orthorhombic Ga1 Ge1 Nb1 (Cmcm, No. 63) | r²SCAN+rVV10 | shear modulus 99 GPa | Young's modulus 242 GPa
Ruddlesden–Popper NaLaTiO4 | r²SCAN | energy of formation -3.2 eV per atom
tetragonal Fe1 Sn4 (P4/mmm, No. 123) | r²SCAN | elongation of the equilibrium shape 1.07 | flatness of the equilibrium shape 1 | share of the equilibrium shape on its main form of face 39 % | mean surface energy of the equilibrium shape 0.62 J/m² | formation energy of a 5 nm particle 0.255 eV per atom | sphericity of the equilibrium shape 0.94
LaIn4 (Cmmm) | r²SCAN+rVV10 | calculated band gap 0.0 eV
hexagonal B2 Ir3 Sm1 (P6/mmm, No. 191) | r²SCAN | bulk modulus 258 GPa
calcium-ferrite-type CaGa2O4 (Pnma, No. 62), substitutional K impurity at the Ca site | the study of a defect in DD-RSH-CAM (with r²SCAN's lattice and size correction) | defect's donor level by DD-RSH-CAM, below the conduction-band bottom 4.34 eV | defect's acceptor level by DD-RSH-CAM, above the valence-band top 2.06 eV | defect's deepest level by DD-RSH-CAM, from the nearer band edge 2.06 eV
Sr2Fe2O5 (Pbam) | r²SCAN+rVV10 | volume 13 Å³ per atom [experiment: Sr2Fe2O5 (Ima2): volume = 13.57 Å³/atom (diffraction)]
triclinic Ca7 Cu1 O32 Zn24 (P1, No. 1) | B3LYP | volume 13 Å³ per atom